Within PET-OMat-S (machine-learned potential), MnCu4Se4 (I-42m, #121) (at 8 GPa) (remark: without LO-TO splitting) is found to have a maximum zone-center phonon frequency (no LO-TO splitting) of 271 1/cm.

Experimentally, SrC2 (I4/mmm) has a highest zone-centre phonon of 1850 cm⁻¹ (powder). Within r²SCAN, SrC2 (C2/m) (remark: without LO-TO splitting) is found to have a maximum zone-center phonon frequency (no LO-TO splitting) of 1920 1/cm.

Within r²SCAN, BaNiZnAl2 (I4mm) (remark: without LO-TO splitting) is found to have a maximum zone-center phonon frequency (no LO-TO splitting) of 282 1/cm.

RhSb (P63/mmc) was studied in HSE06 (remark: without LO-TO splitting), where its maximum zone-center phonon frequency (no LO-TO splitting) equals 252 1/cm.

LiSr2CuAs2 (P-6m2) was studied in GGA-PBEsol (remark: without LO-TO splitting), where its maximum zone-center phonon frequency (no LO-TO splitting) equals 439 1/cm.

AgHg3 (Cmmm, #65) was studied in PET-OMat-S (machine-learned potential) (remark: without LO-TO splitting), where its maximum zone-center phonon frequency (no LO-TO splitting) equals 119 1/cm.

CsSrAs (P4/nmm) was studied in GGA-PBEsol (remark: without LO-TO splitting), where its maximum zone-center phonon frequency (no LO-TO splitting) equals 154 1/cm.

Within LDA, MnPt (Pm-3m, #221) (remark: not the ground state; without LO-TO splitting) is found to have a maximum zone-center phonon frequency (no LO-TO splitting) of 209 1/cm.

Hg4STe3 (R3m, #160) was studied in PET-OMat-S (machine-learned potential) (remark: without LO-TO splitting), where its maximum zone-center phonon frequency (no LO-TO splitting) equals 222 1/cm.

Within r²SCAN, Cd4Zn2SeTe5 (P3m1, #156) (remark: without LO-TO splitting) is found to have a maximum zone-center phonon frequency (no LO-TO splitting) of 215 1/cm.

Within HSE06, W3Nb (P4/mmm, #123) (remark: without LO-TO splitting) is found to have a maximum zone-center phonon frequency (no LO-TO splitting) of 270 1/cm.

MgSr2Te3 (P-3m1, #164) was studied in GGA-PBEsol (remark: without LO-TO splitting), where its maximum zone-center phonon frequency (no LO-TO splitting) equals 220 1/cm.

Te2As2Se (R-3m) was studied in MACE-MPA-0+D3(BJ) (machine-learned potential) (remark: without LO-TO splitting), where its maximum zone-center phonon frequency (no LO-TO splitting) equals 217 1/cm.

Within r2SCAN+D3(BJ), Nb3SeTe8 (C2/m, #12) (+3.38% shear strain between [100] and [010]) (remark: without LO-TO splitting) is found to have a maximum zone-center phonon frequency (no LO-TO splitting) of 241 1/cm.

Within PET-MAD-S 1.6 (machine-learned potential), CdHg4S4Se (R3m) (remark: without LO-TO splitting) is found to have a maximum zone-center phonon frequency (no LO-TO splitting) of 277 1/cm.

Within GGA-PBEsol, Cu2GaAlO2Se2 (C2) (remark: without LO-TO splitting) is found to have a maximum zone-center phonon frequency (no LO-TO splitting) of 691 1/cm.